Computed values

DFT (r2SCAN) gives a (332) slab of IrNiHf4 [I422] a work function φ of 4.00 eV. r2SCAN+rVV10 predicts that Mn2BaO4 [Pbcm] has a ρ of 5.69 g/cm^3, a formation energy with respect to competing phases of 68 meV atom⁻¹ and an E_coh per atom of 5.36 eV/atom. hybrid DFT (HSE06) gives Ba5B3O9CN [C222_1] a computed smallest direct band-gap energy Eg,dir of 5.07 eV and a computed band gap including spin-orbit coupling of 5.06 eV. DFT (PBEsol) gives a (102) slab of Cu4TlS3 [P4/mmm] a work function φ of 4.91 eV. DFT (r2SCAN) gives BeP2 [C2/c] a ρ of 2.49 g/cm^3, a formation energy with respect to competing phases of -217 meV atom⁻¹ and an E_coh per atom of 3.92 eV/atom. Measurements on BeP2 (phase not stated) find a density of 2.49 g/cm³. DFT (PBEsol) gives AuNi4Hf [F-43m] a modulus of elasticity in shear of 101 GPa and a Young modulus of 261 GPa. r2SCAN+rVV10 predicts that Lu4GeSe3 [I4/mmm] has a ρ of 9.42 g/cm^3, a formation energy with respect to competing phases of -10 meV atom⁻¹, an E_coh per atom of 5.54 eV/atom and an electronic DOS g(EF) of 0.30 per eV per atom. r2SCAN+rVV10 predicts that a (01-12) slab of Bi2Te3-type In2Te3 (remark: perhaps lowered by a distortion) has a surface energy of 0.35 J/m2. DFT (r2SCAN) predicts that In8Al(AsF6)7F6 [R-3] has a computed VBM–CBM gap of 1.32 eV. DFT (r2SCAN) predicts that Ti [P4_132] (spin polarization neglected) has an E_form of 0.14 eV/atom. DFT (r2SCAN) gives a S interstitial (S_i) in Zr7O8N4 [P1] a relaxation volume of one S interstitial of 14.8 Å3 and a change in the cell's net magnetic moment due to a single sulfur interstitial of 0.00 μB. r2SCAN+rVV10 predicts that a (001) slab of Pd2S3 [Pmmn] has an ionization energy of 5.11 eV. DFT (r2SCAN) gives a (31-1) slab of W2SmCsO8 [C2/c] a surface energy of 0.66 J/m2. DFT (r2SCAN) predicts that a (0001) slab of Co17Zr2 [R-3m] (slab: large) has an E_ads(O) from r2SCAN of -1.734 eV. DFT (r2SCAN) predicts that ScC [Pnma] has a V/N of 12.4 Å^3/atom. DFT (r2SCAN) gives CoFeSb4 [P2/m] a computed VBM–CBM gap of 0.00 eV. DFT (r2SCAN) gives Hg2AgBSe4 [I-4] a ρ of 7.19 g/cm^3, a formation energy with respect to competing phases of 44 meV atom⁻¹ and an E_coh per atom of 2.68 eV/atom. r2SCAN+rVV10 gives RhTiMg [P4/nmm] a V/N of 16.1 Å^3/atom. r2SCANh predicts that L12 Pt3Zn [Pm-3m] has an E_form of -0.40 eV/atom. PBEsol against the same mixture relaxed again gives Pd7Se2 [P2_1/c] (compare: mixture) an energy above the competing phase assemblage at the GGA-PBEsol level of 10 meV atom⁻¹. a search for surface states (r2SCAN) predicts that GeSi15 [P1] (remark: may differ on a face or cut of like energy) has a computed band gap of the surface at the semilocal level of 0.00 eV. r2SCAN+rVV10 predicts that Ga2CaO4 [Fd-3m] has a V/N of 11.6 Å^3/atom. In the lab, Ga2CaO4 (P21/c) shows a volume of 13.29 Å³/atom (diffraction). HSE06+D3 gives CdInPS [R3m] a computed VBM–CBM gap of 1.68 eV. DFT (r2SCAN) gives Mn3Cu [C2/m] a bulk modulus B of 93 GPa. r2SCAN+rVV10 predicts that InSbS4 [I-4] has a net magnetic moment μ of 0.00 μB/atom. r2SCAN+rVV10 predicts that Na2Mg3F8 [C2/m] has a V/N of 12.1 Å^3/atom. DFT (r2SCAN) predicts that a (011) slab of TaSi15B8P8 [C2] (remark: may be polar) has a surface energy of 1.67 J/m2. r2SCAN with independent particles and HSE06's gap gives CsSm2CuSe4 [Cmcm] (gap: HSE06, wavelength: 589, thickness: 500) an α(589 nm) of 0.90 per μm, a theoretical maximum solar cell efficiency for a film 500 nm thick of 13.1 % and an independent-particle electronic dielectric constant of 6.26. DFT (r2SCAN) predicts that a (10-1) slab of V2TiC3 [C2/m] has a surface energy of 1.48 J/m2. r2SCAN+rVV10 predicts that a (20-1) slab of PdNb2Te6 [C2/m] has a work function φ of 4.84 eV. DFT (r2SCAN) predicts that Nb3Hf [Immm] has a bulk modulus B of 151 GPa. DFT (r2SCAN) gives Th2Ir6B [Fm-3m] a modulus of elasticity in shear of 92 GPa and a Young modulus of 245 GPa.